crystal & space group & case & theory & V/N [Å3/atom] & experiment \\
\hline
hexagonal TaS$_2$ (tantalum disulfide) & P6$_3$/mmc & spin-restricted & DFT (r2SCAN) & 20.4 & TaS2 (P63/mmc): volume = 19.18 Å³/atom (diffraction) \\
monoclinic Ge1 O8 Si3 & Cc & - & DFT (r2SCAN) & 11.8 & - \\
GeNb2Mo2S8 & Imm2 & - & r2SCAN+rVV10 & 18.5 & - \\
orthorhombic Cu1 K1 Pt1 S3 & Cmcm & - & DFT (r2SCAN) & 20.6 & - \\
Ru8PdPt & R3m & - & HSE06+D3 & 13.1 & - \\
orthorhombic As1 Cs1 S6 & Pmn2$_1$ & - & r2SCAN+rVV10 & 28.6 & - \\
Sc8Zr4Ti8N19 & R-3m & - & DFT (r2SCAN) & 11.0 & - \\
monoclinic Os1 P4 Ru3 & Pm & - & DFT (r2SCAN) & 13.6 & - \\
tetragonal C4 Ga1 P1 Si2 & I$\bar{4}$2m & - & DFT (r2SCAN) & 10.5 & - \\
tetragonal N3 Y2 Zr1 & I4/mmm & - & DFT (r2SCAN) & 13.7 & - \\
monoclinic Na$_2$Si$_2$O$_5$ (sodium disilicate) & P2$_1$/c & - & DFT (r2SCAN) & 12.9 & volume = 12.80 Å³/atom (diffraction) \\
monoclinic Al3 Cr1 N12 Ta3 Zn5 & Pc & - & DFT (r2SCAN) & 12.0 & - \\
cubic Ni$_2$SiO$_4$ (nickel orthosilicate) & Fd$\bar{3}$m & - & B3LYP & 9.5 & volume = 9.30 Å³/atom (293 K, diffraction) \\
rhombohedral Ba2 Cl1 P1 & R$\bar{3}$m & - & r2SCAN+rVV10 & 34.8 & volume = 35.15 Å³/atom (diffraction) \\
tetragonal B2 C2 Tb1 & P4/mbm & - & DFT (r2SCAN) & 10.2 & volume = 10.29 Å³/atom (diffraction) \\
cubic Ca24 O32 Sn3 Te1 & Pm$\bar{3}$m & - & r2SCANh & 14.4 & - \\
Ta9Si2B9 & Cmmm & - & DFT (r2SCAN) & 11.6 & - \\
Sn2GeF6 & P-1 & - & DFT (r2SCAN) & 17.7 & - \\
Ir3Si7 & Im-3m & - & DFT (r2SCAN) & 14.8 & - \\
monoclinic Cs11 Ge16 Mg2 Na1 & P2$_1$ & - & DFT (r2SCAN) & 41.7 & - \\
orthorhombic B8 Mo4 Pt1 Ti3 & Pmmm & - & DFT (r2SCAN) & 10.2 & - \\
orthorhombic Li2 Nb1 O3 & Immm & - & DFT (r2SCAN) & 9.1 & - \\
rhombohedral Al1 Mn1 Si62 & R3m & - & DFT (r2SCAN) & 20.3 & - \\
PbAs2O6 & P-31m & - & hybrid DFT (HSE06) & 12.7 & - \\
rhombohedral Ge3 Hf1 Mg1 O9 & R$\bar{3}$ & - & r2SCANh & 10.0 & - \\
tetragonal Ba2 K1 S5 Sb1 & I4/mcm & - & r2SCAN+rVV10 & 29.0 & - \\
cubic Ir1 Mg1 Nb1 Zn1 & F$\bar{4}$3m & - & DFT (r2SCAN) & 15.3 & - \\
TlReO3 & Cmcm & - & DFT (r2SCAN) & 15.6 & - \\
cubic Mn15 N16 Re1 & Im$\bar{3}$m & - & DFT (r2SCAN) & 9.3 & - \\
tetragonal B1 Pt4 & P4/nmm & - & DFT (r2SCAN) & 13.9 & - \\
trigonal Hf1 N4 Na1 Ti2 & P3m1 & - & DFT (r2SCAN) & 11.2 & - \\
Li5CuCo3Si3O12 & Pc & - & r2SCAN+U & 10.3 & - \\